Simulation summary

PW91 predicts that ordered Hf0.5Ti0.5O2 in #115 has a calculated band-gap energy of 2.36 eV. As measured, Hf0.5Ti0.5O2 (orthorhombic, Pbcn) has an optical gap of 3.42 eV (film, annealed, indirect allowed transition, XPS Hf:Ti 0.38:0.62, optical absorption). r²SCAN gives TaNbSe5 in #10 a mean radius of the first coordination shell around the selenium site of 2.563 Å. WC gives Cu2GaAlO4 in #164 a conduction-band effective mass of 0.50 m_0. GGA-PBE gives TaNb2PO10 in P4mm (remark: doubtful: it includes the strain energy of another functional's geometry) an enthalpy of formation of -2.30 eV/atom. rigid-ion Morse (force field) gives akimotoite (MgSiO3) (+2% strain along [0001], no Poisson relaxation) (remark: without LO-TO splitting) a top zone-centre optical mode of 898 cm-1. Experimentally, unstrained MgSiO3 (R-3) has a highest zone-centre phonon of 802 cm⁻¹ (powder, 293 K, Raman spectroscopy). RPBE predicts that HfTa3 in #187 has an average volume per atom of 19.8 Å³ per atom. PBE+D3(BJ) predicts that S in #55 (+1% uniaxial deformation along [001]) has an average volume per atom of 20.8 Å³ per atom. Measurements on unstrained S (Fddd) find a volume of 25.52 Å³/atom (diffraction). HSE gives MoSn2S6 in #12 (under biaxial strain of -3.6% in the (001) plane) a magnetization M of 0.22 μ_B/atom. GGA-PBE gives 2H-Ag (remark: without LO-TO splitting) a top zone-centre optical mode of 157 cm-1. PET-MAD-S 1.6 (machine-learned potential) predicts that SnMoSe2S2 in #187 (remark: doubtful: it includes the strain energy of another functional's geometry) has an enthalpy of formation of -0.33 eV/atom. GW (G0W0@PBE) gives h-BN in #194 (under biaxial strain of -2% in the (0001) plane) a calculated band-gap energy of 5.33 eV. In the lab, unstrained BN (hexagonal, P63/mmc) shows a band gap of 6.4 eV (approximate). PET-MAD-S 1.6 (machine-learned potential) predicts that Ga7P6As in #160 has a G_Hill of 48.15 GPa, an isotropic Young's modulus in the Voigt–Reuss–Hill (VRH) scheme of 119.2 GPa, a stiffness matrix element C11 of 148.8 GPa, a stiffness matrix element C12 of 44.16 GPa, a stiffness matrix element C13 of 34.13 GPa and a stiffness matrix element C33 of 159.3 GPa. GGA-PBEsol gives LaFe4P12 in Im-3 (-0.5% biaxial strain in the (001) plane) (remark: doubtful) a density of states N(E) averaged over approximately E_F ± 0.4 eV of 0.286 states/eV per atom. MACE-MPA-0 (machine-learned potential) gives CdSnAs2 in R-3m a K_0 of 61 GPa. PBE0@PBE gives PbCl2 in Cmce (on the lattice of PbBr2) a calculated band-gap energy of 4.67 eV. As measured, unstrained PbCl2 (orthorhombic, Pnma) has a band gap of 4.86 eV (5 K, from n=1 and n=2 excitons, assumed hydrogenic, exciton series). GGA-PBE gives IrCo3GeSi3 in R3 (at 2.5 GPa) an average volume per atom of 11.9 Å³ per atom. GGA-PBE predicts that ordered CdS0.8Se0.2 in #44 (-1.2% uniaxial deformation along [001]) has a calculated minimum direct energy gap of 1.145 eV. r²SCAN predicts that H4NF in #186 has a calculated band-gap energy of 6.60 eV. HSE06@PBE predicts that Li2GaAlO4 in #12 (under biaxial strain of +3% in the (001) plane, other dimensions fixed) has a calculated minimum direct energy gap of 5.981 eV. LAK gives rocksalt TiN a density of states N(E) averaged over approximately E_F ± 0.2 eV of 0.427 states/eV per atom and a Fermi velocity averaged over the Fermi surface of 7.058 10⁵ m/s. PET-MAD-S 1.6 (machine-learned potential) gives Lu4In4AlGaN10 in #6 an enthalpy of formation of -0.93 eV/atom. SevenNet-0 (machine-learned potential) gives Rb2ThF6 in P-62m (on the lattice of K2ThF6) a K_0 of 63 GPa. r²SCAN predicts that SrB6 in #221 (-2.4% uniaxial deformation along [110]) has a frequency of the lowest Γ-point optical mode (negative values denote imaginary frequencies) of 158.1 cm-1. GGA-PBE gives Cs2RbGaF6 in #225 a G_Hill of 13.40 GPa, an isotropic Young's modulus in the Voigt–Reuss–Hill (VRH) scheme of 35.37 GPa, a stiffness matrix element C11 of 64.77 GPa, a stiffness matrix element C12 of 16.52 GPa and a stiffness matrix element C44 of 8.85 GPa. SevenNet-0 (machine-learned potential) gives MnRuPt3Ni3 in #99 (under biaxial strain of +3% in the (001) plane, other dimensions fixed) (remark: doubtful: it relaxed to a cell whose proportions differ from the given one's by over 8%) an E_strain of 27.61 meV/atom and an average in-plane stress (σ_xx + σ_yy)/2 (tensile > 0) of 10.78 GPa. PET-OMat-S (machine-learned potential) predicts that PbSe in #63 (remark: doubtful: it includes the strain energy of another functional's geometry) has an enthalpy of formation of -0.52 eV/atom. Measurements on PbSe (Fm-3m) find a formation enthalpy of -102.93 kJ/mol. r²SCAN gives Sn2SiGe3 in #8 (+1.5% strain along [010], no Poisson relaxation) a mean distance to the closest neighbouring atom of 2.513 Å, a min. Ge–1NN distance of 2.393 Å and a maximum distance from Ge to its first-shell neighbors of 2.701 Å. MACE-MPA-0 (machine-learned potential) predicts that an atomically thin sheet of ordered FeS0.5Te0.5 (uniaxially strained in-plane by +2.4%, normal to a shortest lattice vector) has an E_strain of 2.173 meV/atom and a uniaxial membrane stress (negative in compression) of 0.846 N/m. HSE03 predicts that BaPbTi2O6 in #123 (in the SrPbTi2O6 lattice) has a calculated band-gap energy of 2.37 eV. r²SCAN gives BaSrZr2O6 in #38 a calculated band-gap energy of 3.84 eV. GGA-PBE gives CdZnSSe in #25 (+1.6% strain along [001], no Poisson relaxation) (remark: without LO-TO splitting) a top zone-centre optical mode of 250 cm-1. r²SCAN gives rutile SnO2 in #136 (at p = 5 GPa) a G_Hill of 98.98 GPa, an isotropic Young's modulus in the Voigt–Reuss–Hill (VRH) scheme of 260.0 GPa, a stiffness matrix element C11 of 276.0 GPa, a stiffness matrix element C12 of 206.8 GPa and a stiffness matrix element C13 of 172.9 GPa. As measured, SnO2 (P42/mnm) at ambient pressure has a shear modulus of 98 GPa (polycrystal, ultrasonic), a Young's modulus of 262 GPa (single crystal, Voigt-Reuss-Hill average of ultrasonic elastic constants) and a C11 of 262 GPa (single crystal, ultrasonic pulse superposition). As measured, SnO2 (cassiterite (rutile structure), P42/mnm) at ambient pressure has a C12 of 177.2 GPa (298 K) and a C13 of 155.5 GPa (298 K).